Calculated properties

r2SCAN run on cubic CsCdCl3 in Pm-3m finished: density = 4.003 g/cm³, average distance from each atom to its closest neighbor = 2.850 Å, a = 5.264 Å, mean distance between the chlorine site and the 2 closest atoms = 2.632 Å [lab value: a = 5.2 Å (diffraction); CsCdCl3 (P63/mmc): density 3.96 g/cm³ (single crystal, measured density)]
r2SCAN run on Li2TaNbO6 in R-3 finished: computed band-gap energy = 3.22 eV
PBE run on α-GeTe in R3m finished: frequency of the lowest Γ-point optical mode (negative values denote imaginary frequencies) = 90.89 cm^-1
HSE03 run on antimony(V) selenide (Sb2Se5) in Fdd2 finished: computed lowest direct band-gap energy E_dir = 1.838 eV
PBE run on ordered In2S2.5Se0.5 in C2, under biaxial strain of +1.6% in the (010) plane finished: mean atomic volume = 23.8 Å3/atom
rev-vdW-DF2 run on Ge2BiSbS5 in R3m, uniaxial strain ε = +1.6% along [0001] finished: a = 3.856 Å, length of lattice vector c = 49.65 Å, density = 4.956 g/cm³, average distance from each atom to its closest neighbor = 2.643 Å, minimum distance from S to its nearest neighbors = 2.526 Å, longest S bond length in the first coordination shell = 3.004 Å
PBE+D3(BJ) run on Bi2Sb2S3Se3 in R3m, under 1 GPa finished: volumetric strain = -2.451 %
r2SCAN run on ordered Si0.5Ge2.5N4 in Pm, under biaxial strain of +3% in the (001) plane (remark: doubtful) finished: hole conductivity effective mass (directional harmonic mean) = 1.343 mₑ, elastic strain energy = 24.57 meV atom⁻¹
PBE run on hafnium orthosilicate (HfSiO4) in F-43m (remark: doubtful: it includes the strain energy of another functional's geometry) finished: formation energy per atom = -3.06 eV/atom [lab value: HfSiO4 (I41/amd): formation enthalpy -2050 kJ/mol (powder, 298 K, drop solution calorimetry)]
PBE+U run on Cs4Cu3NiF12 in Im-3m finished: mean atomic volume = 15.4 Å3/atom
PBE run on ilmenite NaSbO3 in R-3, +2.4% biaxial strain in the (0001) plane, other dimensions held finished: frequency of the lowest Γ-point optical mode (negative values denote imaginary frequencies) = 140.0 cm^-1, average high-frequency dielectric constant = 3.411, static refractive index n(0) averaged over directions = 1.847, n_e − n_o = -0.275 [lab value: unstrained NaSbO3 (R-3): refractive index 1.75 (powder, commercial grade, about 95% pure), size of the birefringence 0.21 (at 589 nm, optically negative, rotary compensator)]
PET-OMat-S (machine-learned potential) run on pyrite copper disulfide, uniaxial strain ε = -1% along [111] finished: elastic strain energy = 0.491 meV atom⁻¹, axial stress under uniaxial loading (tensile positive) = -0.964 GPa
LDA run on Zr2InC MAX phase in P63/mmc, -1.5% biaxial strain in the (0001) plane finished: electronic DOS in a window of about ±0.2 eV centered on the Fermi energy = 0.289 states/eV per atom, elastic strain energy = 8.131 meV atom⁻¹, average of the two in-plane principal stresses (tension taken as positive) = -4.873 GPa
PBEsol run on FeNiAgPb in P4mm finished: net magnetic moment μ = 0.77 μB per atom
LAK run on Cs2AgSbI6 in P4/mmm, +3.6% biaxial strain in the (100) plane (remark: doubtful) finished: elastic strain energy = 9.814 meV atom⁻¹
HSE06@PBE run on KBr in Pm-3m finished: computed band-gap energy = 5.11 eV [lab value: KBr (Fm-3m): band gap 7.3 eV (300 K)]